First-principles data

| formula | space group | case | functional | remark | atomic volume [A^3/atom] | measured |
|---|---|---|---|---|---|---|
| Cd6SSeTe4 | Cm, No. 8 | - | LDA | - | 31.1 | - |
| CoNi2 | P-3m1 | - | BEEF-vdW | - | 11.0 | - |
| Ti2HfTe6 | P-31m, No. 162 | P-31m site ordering, fraction of unlike pairs = 67% | BEEF-vdW | - | 29.6 | - |
| Sr2Cu2HgO2Se2 | I4/mmm | - | PBEsol | - | 18.4 | - |
| C22H18B2 | P21/c | - | HSE06+D3 | - | 9.3 | volume 9.31 Å³/atom (108 K, diffraction) |
| In2Cu2Pd3 | R-3m, No. 166 | +0.5% isotropic strain within the (0001) plane | SevenNet-0 (machine-learned potential) | - | 16.6 | - |
| Pd6RuCr | P4/mmm, No. 123 | - | r2SCAN | doubtful | 14.8 | - |
| Al5W | R32, No. 155 | - | HSE06 | - | 15.2 | - |
| Ba2BiTaO6 | R-3 | -2.4% uniaxial strain along [11-20] | PET-OMat-S (machine-learned potential) | doubtful: the cells may differ in a second way, such as a distortion that only some of them made, so their differences needn't come from the stated change | 16.1 | - |
| BiCoO3 | Pm-3m, No. 221 | - | SCAN+rVV10 | - | 10.6 | - |
| AuPd8Ge2 | C2/m, No. 12 | - | MACE-MPA-0 (machine-learned potential) | - | 15.7 | - |
| α-PuSi2 | - | - | PBEsol | not the ground state | 18.1 | volume 17.99 Å³/atom (diffraction) |
| Er2CF2 | P-3m1, No. 164 | - | PBEsol | - | 14.3 | - |
| Al4C2SSe | I-4 | - | optB88-vdW | - | 16.1 | - |
| KCO2H | Cmcm, No. 63 | -2% isotropic strain within the (100) plane | PET-OMat-S (machine-learned potential) | - | 14.3 | - |
| Sr2WTiO6 | C2/m | - | LDA | - | 11.9 | - |
| Mn3Si | Fm-3m, No. 225 | uniaxial strain ε = -0.5% along [111] | MACE-MPA-0 (machine-learned potential) | - | 10.8 | unstrained Mn3Si (Fm-3m): volume 11.67 Å³/atom (diffraction) |
| Mo4W5Ta | P4/mmm, No. 123 | +1.5% isotropic strain within the (001) plane | PBEsol | - | 16.0 | - |
| HfTi2S4Se2 | Cm, No. 8 | P = 8 GPa | r²SCAN+D3(BJ) | - | 18.3 | - |
| AlHfZr4N6 | C2/m, No. 12 | +0.5% isotropic strain within the (001) plane | HSE06 | - | 12.9 | - |
| ZnIrBa2O6 | Fm-3m, No. 225 | - | MACE-MPA-0 (machine-learned potential) | - | 13.9 | - |
| AlGa2P3 | Cm, No. 8 | P = 2 GPa | CHGNet 0.3.0 (machine-learned potential) | - | 20.3 | - |
| ReTaGe | P-62m, No. 189 | - | HSE06 | - | 15.3 | - |
| Al4Pt3IrTa4 | Amm2, No. 38 | P = 10 GPa | PBEsol | - | 14.9 | - |